Computed values

Crystal	Space group	Case	experiment	Method	Work function [eV]
MgS8Sc6	P-1, triclinic	(212) slab	-	r²SCAN	3.03
S2Sc4Se3	C2/m, monoclinic	(201) slab	-	r²SCAN	3.77
AgNY3	Pm-3m, cubic	(211) slab	-	r²SCAN	2.93
B1 CZr	-	(100) slab	CZr (Fm-3m): work function 3.5 eV	r²SCAN+rVV10	4.12
OSnTi3	Pm-3m, cubic	(310) slab	-	r²SCAN	3.58
LaNiCuSn2	P4/nmm	(111) surface, no spin	-	r²SCAN	3.91
N4Nb3Zr	P-6m2, hexagonal	(11-20) slab	-	r²SCAN	4.50
La3Pt2	R-3, rhombohedral	(0001) slab	-	r²SCAN	2.91
InNi2Ti2	P4_2/mnm, tetragonal	(112) slab, spin polarisation off	-	r²SCAN	4.09
V4W3	I4/mmm, tetragonal	(103) slab	-	r²SCAN	4.12
B2NbTa2	P4/mbm, tetragonal	(111) slab	-	r²SCAN	4.51
Co3SnTi2	P-3m1, trigonal	(10-11) slab	-	r²SCAN	3.31
Mo13V2	P-1, triclinic	(11-2) slab	-	r²SCAN	4.54
Mo3W	Fm-3m, cubic	(221) slab	-	LDA	4.38
TiNbTc2	Fm-3m	(331) surface	-	r²SCAN+rVV10	4.25
CGeMn2Y	Cmcm, orthorhombic	(110) slab	-	r²SCAN	3.15
Hf4N4V	I4/m, tetragonal	(001) slab	-	r²SCAN	2.80
hcp Cu	-	(10-11) slab	Cu (Fm-3m): work function 4.48 eV	r²SCAN+rVV10	4.70
Fe5Ti	Cmmm, orthorhombic	(111) slab	-	r²SCAN	4.12
NSiZr3	Cmcm, orthorhombic	(132) slab	-	r²SCAN	3.49
P2Te4Zr5	R-3m, rhombohedral	(0001) slab	-	r²SCAN+rVV10	5.32
AsPtY	P6_3/mmc, hexagonal	(0001) slab	-	r²SCAN	2.20
Tb2NiRh2	Cmce	(130) surface, no spin	-	r²SCAN	3.44
C49 Si2Zr	-	(021) slab	Si2Zr (Cmcm): work function 3.95 eV	r²SCAN	4.83
Al3CZr5	P6_3/mcm, hexagonal	(0001) slab	-	r²SCAN	3.46
B4TiV2	Immm, orthorhombic	(001) slab	-	r²SCAN	3.83
orthorhombic perovskite CaO3Ru	-	(121) slab	-	r²SCAN	4.63
Sc5Si4	P4_12_12, tetragonal	(110) slab	-	r²SCAN	3.20
CHf4N3	R-3m, rhombohedral	(01-18) slab	-	r²SCAN+rVV10	2.42
CdNi	Fd-3m, cubic	(111) slab	-	r²SCAN	3.98
Ti2P	P-62m	(10-10) surface	-	r²SCAN	3.99
GePd8	I4/mmm, tetragonal	(301) slab	-	RPBE	4.87